crystal, space group, case, theory, remark, result, observed
half-Heusler PtSbSc, -, -, LDA, -, calculated minimum direct band gap 0.490 eV, -
Ag2InLa, "Fm-3m, #225", +2.25% biaxial strain in the (110) plane, PBE, -, mass per unit volume 8.017 g/cc; avg. NN distance rNN 3.095 Å; shortest bond length from La to its first coordination sphere 3.154 Å; longest La–neighbour distance in the first coordination sphere 3.172 Å; out-of-plane strain normal to (110) -2.368 %, -
AsNa3, "Fm-3m, #225", -0.5% uniaxial strain along [110], PBEsol, -, atomic volume 22.1 A^3/atom, unstrained AsNa3 (P63/mmc): volume = 25.17 Å³/atom (diffraction)
Mg2O3Zn, "P-3m1, #164", -1.2% uniaxial strain along [0001], PBE, -, lattice parameter a 3.036 Å; lattice constant c 7.306 Å; mass per unit volume 4.613 g/cc; avg. NN distance rNN 2.123 Å; shortest bond length from Zn to its first coordination sphere 2.161 Å; longest Zn–neighbour distance in the first coordination sphere 2.161 Å, -
B2NP, P-3m1, -, rev-vdW-DF2, -, formation energy 1.09 eV per atom, -
BGaN2, "P3m1, #156", -, HSE06@PBE, -, calculated electronic band gap 4.42 eV, -
ordered Cd0.2Zn0.8S0.2Se0.8, "Imm2, #44", -, PBEsol, -, formation energy -0.66 eV per atom, -
AlAs3Ga2, "I-4m2, #119", +1% biaxial strain in the (001) plane, PBE, -, out-of-plane strain normal to (001) -0.888 %, -
hawleyite (CdS), -, -, RPBE, -, directionally averaged hole effective mass (harmonic mean) 0.327 m_0, CdS (phase not stated): hole mass = 0.8 m_e (weighted average)
hexagonal La2O3, P-3m1, -0.5% biaxial strain in the (0001) plane, PBE, -, lowest q = 0 optical phonon frequency ν_opt (minus sign if imaginary) 97.64 cm-1; mean electronic dielectric constant ε∞ 4.747, unstrained La2O3 (P-3m1): electronic permittivity = 4 (refractive index squared)
O6RuSr2Zr, "P4/mmm, #123", -, MACE-MPA-0 (machine-learned potential), not the ground state, atomic volume 13.8 A^3/atom, -
CoFe2Pd2, "I4mm, #107", -, WC, -, density of electronic states g(E) within roughly 0.2 eV on either side of the Fermi level 0.652 states/eV per atom; spin polarisation of the electronic states near the Fermi level -56.26 %; highest spin moment of any atom 2.891 μ_B, -
As2Cl2SnV, "P2/m, #10", at 0.5 GPa, PBEsol, -, net magnetic moment μ 0.15 μB per atom, -
AlLa2O6Sc, "I4/m, #87", -, PBE, -, CBM effective mass 0.68 m_0, -
BiO6Sr2Ta, "Amm2, #38", -, LDA, doubtful: it includes the strain energy of another functional's geometry, formation energy -2.65 eV per atom, -
ordered W0.5Mo0.5Se2, -, "2D sheet, on the lattice of WMoS4", PBE0@PBE, -, calculated electronic band gap 2.56 eV, -
vacancy-ordered double perovskite Cs2I6Sn, -, +1% uniaxial strain along [001], PET-OMAD-S+D3(BJ) (machine-learned potential), -, atomic volume 39.2 A^3/atom, "unstrained Cs2I6Sn (Fm-3m): volume = 43.67 Å³/atom (293 K, diffraction)"
NbSi4TiZr2, "Pmmm, #47", -1.2% biaxial strain in the (001) plane, PBEsol, -, atomic volume 15.9 A^3/atom, -
InB7N8, Cmm2, -, LDA, -, calculated electronic band gap 2.36 eV, -
Hf3O8W, "C2/m, #12", -, PBEsol, -, density of electronic states g(E) within roughly 0.4 eV on either side of the Fermi level 0.510 states/eV per atom, -
SrPbHf2O6, Pmm2, -, HSE06@PBE, -, calculated electronic band gap 4.77 eV, -
ordered In0.4Ga0.4Al0.2As, "Cm, #8", +1.5% uniaxial strain along [001], PBEsol, -, "E(ε) − E(0) 1.069 meV per atom; uniaxial stress (+ tensile, − compressive) 0.967 GPa", -
Nb2CoInS2, Pm, -, PBE, -, density of electronic states g(E) within roughly 0.2 eV on either side of the Fermi level 0.538 states/eV per atom, -
AgBiO2, "C2/m, #12", -, r2SCAN, -, calculated electronic band gap 1.45 eV, -